First-principles data

Compound & Symmetry & Case & Functional & Remark & Result & measured \\
\hline
Zr3NbIn2C2 & P3m1 & - & SevenNet-l3i5 (machine-learned potential) & without LO-TO splitting & maximum zone-center phonon frequency (no LO-TO splitting) 570 cm-1 & - \\
TiVPb2S8 & P-3m1 & - & PBEsol+DMFT & - & largest paramagnetic-state d-shell local moment at long times 1.284 Bohr magnetons; largest instantaneous d-shell moment m_inst 2.075 Bohr magnetons; quasiparticle mass renormalisation 2.078 & - \\
TaPd3 & Pmmn & - & MS1 & - & average volume per atom 15.0 Å^3/atom & TaPd3 (I4/mmm): volume 15.01 Å³/atom (diffraction) \\
La3Pd4Ga4 & Immm & using the La3Pd4Si4 cell parameters & HSE06 & - & theoretical band-gap energy 0.00 eV & - \\
SnGeSb4Se8 & - & sheet & HSE06 & doubtful: it includes the strain energy of another functional's geometry & heat of formation -0.22 eV per atom & - \\
Rb2TeI6 & Fm-3m & - & vdW-DF-cx & - & average volume per atom 43.1 Å^3/atom & - \\
Fe6PtPdAg2 & P4mm & - & EAM (force field) & doubtful: it relaxed to a cell whose proportions differ from the given one's by over 8% & K0 141 GPa & - \\
PdCu2 & C2/m & external pressure of 16 GPa & CHGNet 0.3.0 (machine-learned potential) & - & average volume per atom 12.0 Å^3/atom & - \\
Sc3Sn3Si2 & P-62m & - & r2SCAN & - & average volume per atom 21.1 Å^3/atom & - \\
Cd6S5Se & C222 & - & r2SCAN & - & average volume per atom 25.9 Å^3/atom & - \\
HfRuGe & Pnma & - & PET-OMat-S (machine-learned potential) & - & average volume per atom 16.7 Å^3/atom & - \\
LiSb3O4F2 & Amm2 & - & PBEsol & - & heat of formation -1.67 eV per atom & - \\
Zr3PdNiCuAl3 & P-6 & - & HSEsol+SOC & - & N(E) within ~0.2 eV of EF 0.422 states/eV per atom & - \\
Cs2MnCl5Br & I4mm & collinear up-up-down state & PBEsol & - & maximum spin magnetic moment on a single atom 2.856 Bohr magnetons; relative total energy (ferromagnetic start = 0) -2.876 meV per Mn atom & - \\
C2I4O2Pt2 & C2/c & - & rev-vdW-DF2 & - & average volume per atom 28.7 Å^3/atom & - \\
RhCo5 & P-62m & - & PET-OMat-S (machine-learned potential) & - & average volume per atom 11.5 Å^3/atom & - \\
MnCoSe2 & P-4m2 & - & LDA & doubtful: it includes the strain energy of another functional's geometry & heat of formation -0.23 eV per atom & - \\
Ba3Ta2CrO9 & P-3m1 & [0001] axis strained uniaxially by -1% & r2SCAN & - & average volume per atom 13.2 Å^3/atom & - \\
C7H11NO4 & P2_1 & external pressure of 4 GPa & vdW-DF3-opt1 & - & hole effective mass mh* harmonically averaged over directions 2.125 mₑ & - \\
CrCdO6I & P312 & - & PBEsol & - & theoretical band-gap energy 0.00 eV & - \\
IrPtCuAl6 & P4mm & - & BLYP & doubtful: it includes the strain energy of another functional's geometry & heat of formation -0.56 eV per atom & - \\
Cr3FeCo4 & I4/mmm & - & PBEsol & doubtful & S-wave velocity of the polycrystalline material 4.111 km/s; Debye temperature ΘD from the average sound velocity 622.7 K & - \\
TiCu5As & P4/mmm & - & optPBE-vdW & - & N(E) within ~0.2 eV of EF 0.729 states/eV per atom & - \\
BeMg3SeTe3 & Amm2 & - & TASK & - & hole effective mass mh* harmonically averaged over directions 0.498 mₑ & - \\